[DFT-PBEsol] CsRb3S2 (P-4m2): calculated bandgap energy = 1.88 eV
[DFT-HSE06] In2B3N2Sb3 (Imm2): calculated bandgap energy = 0.00 eV
[SCAN+rVV10] LuCoC2 (Amm2): calculated bandgap energy = 0.00 eV; vs experimental value: band gap = 0 eV (a metal, no gap)
[PBE0] CaFe2O4-type strontium indate, -1.6% biaxial strain in the (001) plane: calculated bandgap energy = 4.36 eV; vs experimental value: unstrained SrIn2O4 (tunnel structure, Pnma): band gap = 3.6 eV
[r²SCAN-L] WRu2Zn (Fm-3m), at 10 GPa: calculated bandgap energy = 0.00 eV
[HISS] zinc-blende cadmium sulfide (F-43m), +2% uniaxial strain along [001]: calculated bandgap energy = 2.53 eV; vs experimental value: unstrained CdS (cubic, F-43m): band gap = 2.5 eV (298 K)
[DFT-PBEsol] BaSrI2Cl2 (R3m): calculated bandgap energy = 4.24 eV
[r²SCAN+SOC] Ti4Al3 (P6/mmm): calculated bandgap energy = 0.00 eV